crystal  space group  system  method  remark  result  measured
wurtzite gallium nitride  P6$_{3}$mc  -  DFT-LDA  -  electron effective mass m* 0.18 m_0  electron mass 0.22 m_e (300 K, experimental literature value)
B2 CoAl  Pm-3m  on the lattice of CoFe  DFT (PBEsol)  without LO-TO splitting  ω$_{max}$(Γ) 358 cm^-1  -
Ge2Si  P-3m1  -  GFN1-xTB (tight binding)  -  lowest optical phonon frequency at Γ (imaginary shown as negative) 54.56 cm^-1  -
orthorhombic O$_{6}$Si$_{2}$Ti  C222  under uniaxial strain of +2% in the [100] direction  rigid-ion Morse (force field)  -  strain energy 2.153 meV per atom; uniaxial stress σ (positive in tension) 2.240 GPa  -
rhombohedral N$_{2}$NbTi  R$\bar{3}$m  -  LAK  -  near-Fermi-level density of states (DOS, window half-width ≈ 0.2 eV) 0.415 states/eV per atom; average electron speed at the Fermi level 7.251 10⁵ m/s  -
orthorhombic CoCu$_{3}$  Cmmm  (001) in-plane biaxial strain of +3%, no out-of-plane cell relaxation  DFT (PBE)  doubtful: the average over energy may be far from the value at the Fermi level itself, and can even change the other way  near-Fermi-level density of states (DOS, window half-width ≈ 0.2 eV) 0.732 states/eV per atom; spin polarisation near the Fermi level -52.58 %  -
CrMoN2  Pmm2  -1.5% biaxial strain in the (001) plane  DFT (PBE)  -  atomic volume 9.0 Å³ per atom  -
orthorhombic AlGaLi$_{2}$O$_{4}$  C222$_{1}$  -  SevenNet-0+D3(BJ) (machine-learned potential)  -  enthalpy of formation -2.46 eV atom⁻¹  -
Pr2CuO4  I4/mmm  -1% uniaxial strain along [100]  DFT (PBEsol)  doubtful: the reference from which the result counts may be unsound  strain energy -0.917 meV per atom  -
wurtzite copper(I) iodide  -  -  DFT (PBE)  -  Hill shear modulus 14.94 GPa; polycrystalline Young's modulus (Hill) 39.76 GPa; elastic constant C$_{11}$ 60.19 GPa; elastic constant C$_{12}$ 31.37 GPa; elastic constant C$_{13}$ 24.04 GPa  -
diamond-cubic germanium  -  -  r2SCAN meta-GGA  -  atomic volume 22.9 Å³ per atom  volume 22.63 Å³/atom (diffraction)
L12 Pt$_{3}$Sc  Pm$\bar{3}$m  -  DFT (PBEsol)  -  elastic constant C$_{44}$ 134.2 GPa; Poisson's ratio (Voigt–Reuss–Hill average) 0.295; longitudinal wave velocity of the polycrystalline aggregate 4.698 km/s; aggregate shear-wave velocity V$_{S}$ 2.534 km/s; Debye temperature from elastic constants 338.3 K  -
rhombohedral lutetium scandate (LuScO$_{3}$)  R3m  -  MACE-MPA-0 (machine-learned potential)  -  bulk modulus 153 GPa  -
trigonal CrN$_{4}$NbW$_{2}$  P3m1  (0001) plane strained biaxially by +2%  r2SCAN meta-GGA  -  lattice strain perpendicular to the (0001) planes -1.011 %  -
cubic FeO$_{6}$Sr$_{2}$Ti  Fm$\bar{3}$m  -  r2SCAN meta-GGA  doubtful: the run may have ended in a false, metastable or unconverged electronic or spin state  near-Fermi-level density of states (DOS, window half-width ≈ 0.2 eV) 0.403 states/eV per atom; spin polarisation near the Fermi level -44.52 %; maximum atom-resolved spin moment 2.208 μ_B  -
cubic GaLi$_{3}$SrTe$_{4}$  P$\bar{4}$3m  -  PW91  -  calculated min. direct gap 0.707 eV  -
stannite-type Cu$_{2}$GeHgS$_{4}$  -  (001) plane strained biaxially by +2%  DFT (PBEsol)  -  strain energy 3.644 meV per atom; mean in-plane stress (negative in compression) 1.558 GPa  -
rhombohedral AgFLuP  R3m  at p = 4 GPa  SevenNet-l3i5+D3(BJ) (machine-learned potential)  -  atomic volume 15.5 Å³ per atom  -
trigonal PSTe$_{2}$Y$_{2}$  P$\bar{3}$m1  at p = 8 GPa  r2SCAN meta-GGA  -  atomic volume 22.3 Å³ per atom  -
trigonal AsIn$_{6}$P$_{5}$  P3m1  -  r2SCAN meta-GGA  -  calculated band-gap energy 0.80 eV  -
orthorhombic CrTe$_{3}$Zn$_{2}$  Imm2  at p = 1.5 GPa  DFT (PBEsol)  -  near-Fermi-level density of states (DOS, window half-width ≈ 0.2 eV) 0.394 states/eV per atom; spin polarisation near the Fermi level 100 %; maximum atom-resolved spin moment 4.148 μ_B  -
trigonal BInPSb  P3m1  -  DFT (PBE)  -  bulk modulus 70 GPa  -
orthorhombic HfNb$_{2}$Si$_{6}$  C222  -  r2SCAN meta-GGA  -  density ρ 6.559 g/cm^3; average distance from each atom to its closest neighbor 2.592 Å; unit-cell edge length a 4.856 Å; lattice parameter b 8.354 Å; c 6.650 Å; mean distance between the niobium site and the 10 closest atoms 2.727 Å  -
monoclinic B$_{8}$FeZn  C2/m  -  PET-OMat-S (machine-learned potential)  without LO-TO splitting  ω$_{max}$(Γ) 871 cm^-1  -
tetragonal manganese sulfide (MnS)  I$\bar{4}$m2  -  DFT (PBE)  -  atomic volume 20.6 Å³ per atom  MnS (F-43m): volume 21.95 Å³/atom (diffraction)
orthorhombic K$_{2}$NbSe$_{6}$Ta  Pmm2  -  MACE-MPA-0 (machine-learned potential)  -  enthalpy of formation -0.83 eV atom⁻¹  -
Co4Ni3Al7  P3m1  -  DFT (PBE)  -  calculated band-gap energy 0.00 eV  -
Pb3C2Ge  P3m1  -  DFT-LDA  -  enthalpy of formation 1.17 eV atom⁻¹  -
MnFeGa2  P4/mmm  -  PET-OMat-S (machine-learned potential)  -  elastic constant C$_{44}$ 65.45 GPa; Poisson's ratio (Voigt–Reuss–Hill average) 0.290; longitudinal wave velocity of the polycrystalline aggregate 4.535 km/s; aggregate shear-wave velocity V$_{S}$ 2.466 km/s; Debye temperature from elastic constants 347.2 K  -
rhombohedral HfO$_{4}$Zr  R$\bar{3}$m  in the unit cell of ZrTiO$_{4}$  DFT-LDA  -  calculated band-gap energy 3.61 eV  -
RuCo5Ni  Cm  +2.4% uniaxial strain along [010]  DFT (PBE)  -  atomic volume 11.5 Å³ per atom  -
tetragonal AsBaPPd$_{2}$  P4mm  -  DFT (PBE)  -  elastic constant C$_{33}$ 75.85 GPa; elastic constant C$_{44}$ 25.10 GPa  -